Computed values

DFT-r2SCAN gives Zn2SrN2 (P-3m1) a volume of 13.4 Å³ per atom. DFT-r2SCAN predicts that MnTl3O4 (P63) has a formation energy from the elements of -1.23 eV atom⁻¹. DFT-r2SCAN gives Pt2NiGe (Fmmm) a formation energy from the elements of -0.32 eV atom⁻¹. DFT-r2SCAN predicts that hafnium silicon telluride (HfSiTe) (P4/nmm) has a ratio of the two largest principal plasma energies (smaller/larger) of 1, a planar-surface αs of 55 %, a visible light transmittance of a film 10 nm thick of 35 %, a Q_LSP (−ε′/ε″) at 633 nm of 0.00, a reflectivity R(λ = 633 nm) of 37 % and a ΔR between polarizations at 633 nm of 1 points. DFT-HSE06 gives FeLa3O6 (Cmc21) (remark: with a line 98% as strong at 286 cm⁻¹) a HSE06 frequency of the most intense IR mode of 301 cm^-1. DFT-r2SCAN predicts that Sn4TiO10 (P-1) has a shear elastic modulus of 102 GPa and a tensile modulus of 264 GPa. derived from displacements and Berry phases for the dielectric response (r²SCAN+U) gives FeMgCa3NaSi4O14 (P1) an average frequency of the IR-active modes of 110 cm^-1. DFT-r2SCAN predicts that rhombohedral lanthanum gallate has a volume of 11.8 Å³ per atom. In experiments on it, the volume is 11.91 Å³/atom (diffraction). DFT-r2SCAN gives SnPb3 (P-4m2) a mass per unit volume of 7.62 g/cm3, a formation energy ΔEcp relative to the most competing phases of 155 meV per atom, an E_coh of 2.77 eV atom⁻¹ and a N(EF) of 0.20 per eV per atom. r²SCAN+U with independent particles and r²SCAN+U's gap gives iron(II) titanate (FeTiO3) (Cc) a spread in the absorption edge across light polarizations of 0.04 eV, an independent-particle electronic dielectric constant of 6.03, an absorption coefficient at 589 nm of 10.72 per μm and a photovoltaic efficiency limit for an absorber thickness of 30 nm of 9.4 %. DFT-r2SCAN predicts that In4Co2Tc (P4/mmm) has a largest site-resolved magnetic moment of 1.51 Bohr magnetons, a saturation magnetization of 0.00 T and a magnitude of the spin polarisation P at the Fermi energy of 0.00 %. DFT-HSE06 gives In2Ti6Si2O49P12 (R-3) a computed minimum vertical gap between the valence and conduction bands of 4.49 eV. Boltzmann equation in r²SCAN predicts that Al8BiAs7 (F-43m) has a ratio of maximum to minimum directional lattice thermal conductivity at room temperature from the Boltzmann transport equation with the r2SCAN functional of 1.00, a minimum principal component of κph(300 K) from the BTE at the r²SCAN level of 37.71 W m-1 K-1, a r2SCAN Boltzmann-equation mean phonon linewidth relative to frequency at room temperature of 0.31 % and an average lattice thermal conductivity at room temperature (r2SCAN) of 37.7 W m-1 K-1. strained cells' stresses (r²SCAN) gives ZnBeGe2As4 (I-4) a longitudinal elastic constant supplied to AMSET of 144 GPa. Boltzmann equation in the hybrid HSE06 predicts that V3Li4OF11 (P1) has a mode-averaged relative phonon linewidth ⟨Γ/ω⟩ (HSE06 + BTE, 300 K) of 8.94 %. DFT-HSE06 predicts that K2CuP (Cmcm) has a computed minimum vertical gap between the valence and conduction bands of 2.01 eV, a mass per unit volume of 2.69 g/cm3 and a formation energy ΔEcp relative to the most competing phases of -26 meV per atom. DFT-HSE06 predicts that Sr2SiS4 (P21/m) has a computed minimum vertical gap between the valence and conduction bands of 4.16 eV, a mass per unit volume of 3.18 g/cm3 and a formation energy ΔEcp relative to the most competing phases of -56 meV per atom. In experiments on it, the optical gap is 4.35 eV (roughly, the onset of absorption, at an unstated temperature, by diffuse reflectance, on a powder) and the density is 3.18 g/cm³ (monoclinic, direct density measurement). r²SCAN+rVV10 gives orthorhombic lanthanum titanium trioxide a largest site-resolved magnetic moment of 0.54 Bohr magnetons, a saturation magnetization of 0.00 T, a magnitude of the spin polarisation P at the Fermi energy of 0.00 % and an energy gain of the FM state over the most stable alternative spin configuration of -14 meV per magnetic atom. Experiment gives it an ordered moment of 0.57 μB (orthorhombic perovskite, GdFeO3-type, for Ti, neutron powder diffraction). Experiment gives LaTiO3 (phase not stated) a saturation moment per atom of 0.0014 μB (polycrystal, 4.2 K, weak ferromagnet, approximate value). r²SCAN+rVV10 gives ternary skutterudite Ge3Ir2S3 (R-3) a magnetization M of 0.00 μB per atom. DFT-HSE06 gives Mg4HgS5 (R3m) a computed minimum vertical gap between the valence and conduction bands of 2.28 eV. Boltzmann equation in r²SCAN+U, with Zr's mass set to 47.9 gives ZrMnO3 (R3c) (temperature: 300, mass of: Zr, mass: 47.9) (remark: without scattering by spins) a directionally averaged κL at room temperature from the r2SCAN+U phonon BTE with one element's mass altered of 7.02 W m-1 K-1, a largest principal value of the r2SCAN+U BTE lattice thermal conductivity tensor at room temperature after mass substitution on one element of 7.51 W m-1 K-1, a lattice thermal conductivity along the least conductive direction at room temperature (BTE, r2SCAN+U, atomic mass of one element modified) of 6.77 W m-1 K-1, a max/min anisotropy of κ_lat at room temperature from the r2SCAN+U phonon BTE with mass substitution on one element of 1.11, an isotopically pure κ_lat at room temperature (orientational average, phonon BTE, r²SCAN+U, mass substitution on one element) of 7.03 W m-1 K-1 and an a-axis lattice thermal conductivity at room temperature (BTE, r2SCAN+U, atomic mass of one element modified) of 6.77 W m-1 K-1. r²SCAN+rVV10 with the gap of HSE06, with independent particles gives BiAgO2 (P21/m) a film k at 633 nm of 0.00 and a film refractive index at 633 nm of 2.53. r²SCAN+rVV10 gives Y4Te7 (P-42m) a Λ50 at room temperature (phonon BTE, r2SCAN) of 16.7 nm and a 4ph scattering rate Γ_4ph normalised by the total rate for heat-carrying modes at room temperature (BTE with r2SCAN force constants) of 5.8 %. r²SCAN+rVV10 predicts that Zr5MgN6 (P-3m1) has a photon-energy span of the optically clear window above the lowest-lying plasmon mode of 0.29 eV, a spectral bandwidth of optical hyperbolicity of 0.37 eV, a C* of 73, a color coordinate L* of 94, a CIELAB a* of -14 and a color coordinate b* of 72. DFT-r2SCAN gives a Zn5MnZr6(0 0 1) slab (Immm) (no spin) a work function Φ of 4.21 eV. DFT-r2SCAN gives CaPtIn (Pnma) a volume of 22.4 Å³ per atom. As measured, it has a volume of 22.16 Å³/atom (diffraction). DFT-r2SCAN gives Ga3SiCN3 (P3m1) a volume of 11.1 Å³ per atom. HSEsol gives ZnBaOSe (Cmcm) a formation energy from the elements of -1.93 eV atom⁻¹. r²SCAN+rVV10 gives Cd4NaP3 (R-3m) a volume of 22.4 Å³ per atom. DFT-r2SCAN gives PdNiSi2 (P21/m) an electrical resistivity of a square nanowire 8 nm wide at room temperature (r2SCAN, with any SOC correction) of 23.1 uOhm cm, a Drude scattering time τ at room temperature of 11.6 fs, a phonon-limited resistivity at 77 K from the Ziman formula (r2SCAN, including any spin-orbit correction) of 2.16 uOhm cm, a r2SCAN plasma frequency of 5.19 eV, a phonon-limited TCR at room temperature (r2SCAN, including any SOC correction) of 0.377 % per K and a resistivity anisotropy ρ_max/ρ_min (r2SCAN, with any spin-orbit correction) of 1.14. DFT-HSE06 predicts that silver thioarsenate (Ag3AsS4) (Pmn21) has a computed minimum vertical gap between the valence and conduction bands of 1.57 eV. strained cells' levels (r²SCAN, without spin-orbit coupling) predicts that CuZn2InSe4 (I-42m) (temperature: 600, bands: hse06, carriers: holes, doping: 19) has a deformation potential E_def of the valence band of 1.4 eV.